First-principles data

Compound; Space group; System; observed; Method; Result
MgBi₂TiO₆; R-3, #148; biaxially strained by +1.5% in the (0001) plane; -; vdW-DF; "strain energy per atom 4.550 meV atom⁻¹; average in-plane stress (tensile positive) 3.604 GPa"
CsKCrF₅; Cmcm, #63; -; -; PBE+U; "lattice parameter a 6.162 angstrom; length of lattice vector b 15.10 angstrom; unit-cell edge length c 6.532 angstrom"
TiTaSi2; P-6m2; +1.2% uniaxial strain along [001]; -; revPBE; theoretical E_gap 0.00 eV
L10 NiFe; P4/mmm; -; Fe0.5Ni0.5 (alloy, Fm-3m): saturation moment per atom = 1.65 μB (magnetisation); LDA (VWN); magnetic moment 1.55 μ_B/atom
Nb₄MnAs; P4/mcc, #124; -; -; GGA-PBE; E_form -0.19 eV per atom
AlBN₂; P3m1, #156; -; -; GGA-PBE; hole effective mass m_h* harmonically averaged over directions 0.832 m0
ordered Mg₀.₅Zn₀.₅S₀.₇₅Se₀.₂₅; Amm2, #38; biaxially strained by +1% in the (100) plane; -; GGA-PBE; electron band mass 0.19 m0
ordered AsSbSe₁.₅Te₁.₅; C2/m, #12; -; -; GGA-PBEsol; "mass per unit volume 6.095 g cm⁻³; average nearest-neighbour interatomic distance 2.769 angstrom; lattice parameter a 19.92 angstrom; length of lattice vector b 4.011 angstrom; unit-cell edge length c 6.923 angstrom; angle between the a and c axes of the conventional cell 93.62 deg"